Within PET-MAD-S 1.6 (machine-learned potential), tetragonal SrTiPt2In (I-4m2) (remark: without LO-TO splitting) is found to have a highest zone-center phonon frequency of 212 cm⁻¹. Within SevenNet-0 (machine-learned potential), trigonal Zr3Ta2AlC2 (P3m1) (remark: without LO-TO splitting) is found to have a highest zone-center phonon frequency of 550 cm⁻¹. Within PBEsol, monoclinic CsAlSe3 (Cc) ((001) biaxial strain, ε = +1.6%) (remark: without LO-TO splitting) is found to have a highest zone-center phonon frequency of 396 cm⁻¹. Within PET-OMAD-S (machine-learned potential), rhombohedral elemental antimony (R-3m) (strained +3.38% in shear between [1-100] and [0001]) (remark: without LO-TO splitting) is found to have a highest zone-center phonon frequency of 134 cm⁻¹. In experiments on unstrained Sb (R-3m), the highest zone-centre phonon is 150.8 cm⁻¹ (single crystal, 290 K, femtosecond pump-probe reflectivity). rhombohedral InAl6P6As (R3m) was studied in PBEsol (remark: without LO-TO splitting), where its highest zone-center phonon frequency equals 471 cm⁻¹. Within rVV10, HfSe3 (P21/m) (+1.5% uniaxial strain along [010]) (remark: without LO-TO splitting) is found to have a highest zone-center phonon frequency of 261 cm⁻¹. Experiment gives unstrained HfSe3 (P21/m) a highest zone-centre phonon of 296 cm⁻¹ (298 K, Ag mode, Raman). InAl3P3Bi (P3m1) (at 4.5 GPa) was studied in r2SCAN (remark: without LO-TO splitting), where its highest zone-center phonon frequency equals 464 cm⁻¹. Within rVV10, trigonal ordered In0.5Ga0.5Se (P3m1) (remark: without LO-TO splitting) is found to have a highest zone-center phonon frequency of 249 cm⁻¹. Within PBEsol, Na2AcYSe4 (P2/m) (remark: without LO-TO splitting) is found to have a highest zone-center phonon frequency of 193 cm⁻¹. Within HSE06, Ni4TiGe3 (Im-3m) (remark: without LO-TO splitting) is found to have a highest zone-center phonon frequency of 269 cm⁻¹. Within HSE06, monoclinic Na2H2ClF3 (Pm) (ε_biax = +4.5% in the (001) plane, all other strains zero) (remark: without LO-TO splitting) is found to have a highest zone-center phonon frequency of 2619 cm⁻¹. orthorhombic Cu5Ag3 (Amm2) was studied in PBEsol (remark: without LO-TO splitting), where its highest zone-center phonon frequency equals 229 cm⁻¹. ZrSnNi4 (F-43m) (at 2.5 GPa) was studied in vdW-DF2 (remark: without LO-TO splitting), where its highest zone-center phonon frequency equals 308 cm⁻¹. Within LDA+U, SrCu2O2 (I41/amd) (remark: without LO-TO splitting) is found to have a highest zone-center phonon frequency of 625 cm⁻¹. Within MACE-MPA-0 (machine-learned potential), tetragonal ordered GaP0.2As0.8 (I-4) (remark: without LO-TO splitting) is found to have a highest zone-center phonon frequency of 335 cm⁻¹. Within PBEsol, cubic ZrNiCuAl (F-43m) (remark: without LO-TO splitting) is found to have a highest zone-center phonon frequency of 278 cm⁻¹. Within PET-OMat-S+D3(BJ) (machine-learned potential), BeZn3Se2Te2 (Pmm2) (remark: without LO-TO splitting) is found to have a highest zone-center phonon frequency of 486 cm⁻¹. Within r2SCAN, rhombohedral CaAg4Sb2 (R-3m) (remark: without LO-TO splitting) is found to have a highest zone-center phonon frequency of 161 cm⁻¹. Within CHGNet 0.3.0 (machine-learned potential), Na3MnH6 (R-3) (-1.2% biaxial strain in the (11-20) plane) (remark: without LO-TO splitting) is found to have a highest zone-center phonon frequency of 2020 cm⁻¹. orthorhombic TiMoCo2 (Cmmm) was studied in PBEsol (remark: without LO-TO splitting), where its highest zone-center phonon frequency equals 307 cm⁻¹. Within PET-OMAD-S (machine-learned potential), tetragonal Na2CuSbS4 (I-42m) (remark: without LO-TO splitting) is found to have a highest zone-center phonon frequency of 346 cm⁻¹. Within MACE-MPA-0 (machine-learned potential), orthorhombic TiPdZn2 (Pmmn) (remark: without LO-TO splitting) is found to have a highest zone-center phonon frequency of 239 cm⁻¹. tetragonal RaAuSeF (P4/nmm) (cell parameters taken from RaAuSF) was studied in r2SCAN (remark: without LO-TO splitting), where its highest zone-center phonon frequency equals 270 cm⁻¹. orthorhombic ordered SnSe0.5S0.25Te0.25 (Cmmm) (cell parameters taken from Pb4Se2STe) was studied in LDA (remark: without LO-TO splitting), where its highest zone-center phonon frequency equals 151 cm⁻¹. MgHg3S4 (P3m1) (+4.5% shear strain between [1-100] and [0001]) was studied in MACE-MPA-0 (machine-learned potential) (remark: without LO-TO splitting), where its highest zone-center phonon frequency equals 308 cm⁻¹. Within PBEsol, rhombohedral ScBiS3 (R3c) (uniaxially strained by +0.8% along [1-100]) (remark: without LO-TO splitting) is found to have a highest zone-center phonon frequency of 336 cm⁻¹. TaMo5 (Cmmm) was studied in PET-OMat-S (machine-learned potential) (remark: without LO-TO splitting), where its highest zone-center phonon frequency equals 257 cm⁻¹. Within PBEsol, MgP2O6 (P-31m) (on the lattice of MgAs2O6) (remark: without LO-TO splitting) is found to have a highest zone-center phonon frequency of 785 cm⁻¹. monoclinic K2Ag2ThS4 (C2/m) (uniaxially strained by +0.8% along [100]) was studied in PBEsol (remark: without LO-TO splitting), where its highest zone-center phonon frequency equals 282 cm⁻¹. cubic V2MoCr (Fm-3m) (+1.5% [110] uniaxial strain, lateral dimensions fixed) was studied in MACE-MPA-0 (machine-learned potential) (remark: without LO-TO splitting), where its highest zone-center phonon frequency equals 257 cm⁻¹. Within MACE-MPA-0 (machine-learned potential), pyrophanite (manganese(II) titanate) (remark: without LO-TO splitting) is found to have a highest zone-center phonon frequency of 643 cm⁻¹. As measured, it has a highest zone-centre phonon of 684 cm⁻¹ (ilmenite, ceramic, 300 K, Raman spectroscopy). Within PBEsol, wolframite-type magnesium molybdate (remark: without LO-TO splitting) is found to have a highest zone-center phonon frequency of 886 cm⁻¹.